DFT results

Compound & Symmetry & System & Functional & Remark & Result & observed \\
\hline
ordered Ge0.5Si0.5N & R3m & ε_biax = +2% in the (0001) plane & HSE06@PBE & - & calculated energy gap 2.5 eV & - \\
NbAs & I4_1md & - & PBEsol & doubtful: the k-mesh, or the interpolation on it, may be too coarse & lowest optical-branch frequency at the BZ center (negative for an imaginary mode) 148.6 cm⁻¹ & - \\
Ga2SeS & P-6m2 & - & optB88-vdW & - & calculated energy gap 1.0 eV & - \\
AuCuSn2 & P-3m1 & - & PBE & - & DOS within ~0.2 eV of E_F 0.340 states/eV per atom; average Fermi velocity 11.25 10⁵ m/s; G_VRH 25.30 GPa; modulus of elasticity (Hill average) 68.34 GPa; c11 98.34 GPa; c12 69.09 GPa & - \\
W2MoO9 & Cmmm & [010] axis strained uniaxially by -2.25% & PBEsol & - & cell volume per atom 15 Å3/atom & - \\
ScNbO4 & P-4m2 & - & HSE06 & - & calculated energy gap 3.3 eV & ScNbO4 (P2/c): optical gap 4.8 eV (from a fit with excitons, not a Tauc plot, at room temperature, by diffuse reflectance, on a powder) \\
ordered Si0.5Ge0.25Sn0.25 & Cm & under uniaxial strain of +1% in the [100] direction, other dimensions fixed & LDA & - & DOS within ~0.4 eV of E_F 0.118 states/eV per atom & - \\
SnCdZn2O4 & Amm2 & - & PET-OMat-S (machine-learned potential) & without LO-TO splitting & highest Γ-point phonon frequency 505 cm⁻¹ & - \\
YNi2B2 & C2/c & - & PBE & - & highest spin magnetic moment among all atomic sites 0.000 Bohr magnetons & - \\
MoReTe4 & Cm & - & LDA & - & DOS within ~0.2 eV of E_F 0.416 states/eV per atom & - \\
GeCdZn4O6 & Cm & - & SevenNet-l3i5 (machine-learned potential) & - & lowest optical-branch frequency at the BZ center (negative for an imaginary mode) 53.27 cm⁻¹ & - \\
rock-salt AgF & Fm-3m & [001] axis strained uniaxially by +2.4% & TPSS & - & average Fermi velocity 2.344 10⁵ m/s & - \\
NaLaTi2O6 & P4/mmm & [010] axis strained uniaxially by -1.2% & PBEsol & - & cell volume per atom 12 Å3/atom & - \\
rock-salt VC & Fm-3m & - & PBE & - & cell volume per atom 9 Å3/atom & volume 9.14 Å³/atom (diffraction) \\
hexagonal close-packed K & - & - & PET-MAD-S 1.6 (machine-learned potential) & - & cell volume per atom 77 Å3/atom & K (Im-3m): volume 72.23 Å³/atom (78 K, diffraction) \\
MnS & R-3m & ε_biax = -2.4% in the (0001) plane & PBEsol & - & cell volume per atom 16 Å3/atom & unstrained MnS (F-43m): volume 21.95 Å³/atom (diffraction) \\
CdInAlO4 & R3m & +1.5% biaxial (0001) strain at constant perpendicular cell length & PBEsol & - & lowest optical-branch frequency at the BZ center (negative for an imaginary mode) 70.85 cm⁻¹ & - \\
TiTaSi2 & Pm & - & PBE & - & cell volume per atom 15 Å3/atom & - \\
MgSc2Ga2 & P4/mbm & - & PBEsol & - & calculated energy gap 0.0 eV & - \\
Ga3NAs2 & P3m1 & - & PBEsol & - & calculated density 5.503 g cm⁻³; avg. NN distance r_NN 2.202 angstrom; lattice parameter a 3.745 angstrom; unit-cell parameter c 9.265 angstrom; As-site bond length averaged over the 4 nearest neighbours 2.389 angstrom & - \\
Sn2BiTaO6 & Pmm2 & - & r2SCAN & doubtful & hole eff. mass (directional harmonic avg.) 0.736 m_e & - \\
PdCoOS & R3m & - & PBEsol+U & - & average Fermi velocity 4.434 10⁵ m/s & - \\
Au & - & - & PW91 & - & DOS within ~0.2 eV of E_F 0.281 states/eV per atom; average Fermi velocity 13.50 10⁵ m/s & - \\
ordered W0.75Mo0.25Se2 & Imm2 & - & TPSS & - & hole eff. mass (directional harmonic avg.) 0.853 m_e & - \\
SnSe2 & P4_2/mnm & - & PET-OMat-S (machine-learned potential) & - & cell volume per atom 29 Å3/atom & SnSe2 (P-3m1): volume 25.74 Å³/atom (diffraction) \\
PbSiCSn & Cm & - & r2SCAN & - & DOS within ~0.4 eV of E_F 0.314 states/eV per atom & - \\
Mg3GaN & Pm-3m & - & RPBE & - & Poisson's ratio (Voigt–Reuss–Hill average) 0.212; polycrystalline P-wave velocity 6.480 km s⁻¹; polycrystalline transverse sound velocity 3.917 km s⁻¹; Debye temperature from elastic constants 507.4 K & - \\
AsSbSTe2 & Pm & - & PBEsol & - & As-site bond length averaged over the 6 nearest neighbours 2.838 angstrom & - \\
GaN & - & +3.6% biaxial (0001) strain at constant perpendicular cell length & SevenNet-0 (machine-learned potential) & without LO-TO splitting & highest Γ-point phonon frequency 606 cm⁻¹ & unstrained GaN (P63mc): highest zone-centre phonon 692 cm⁻¹ (300 K, inelastic x-ray scattering) \\
K4Cr2O5 & C2/c & - & PBE+U & - & heat of formation -1.8 eV/atom & - \\
Na5Sb5P6H2 & Cm & +3% shear, axes [100] and [010] & HSE06@PBE & - & calculated smallest valence-to-conduction band gap at the same k-point 1.204 eV & - \\
GaBN2 & P3m1 & - & LDA & - & effective mass of electrons 0.39 m_e & - \\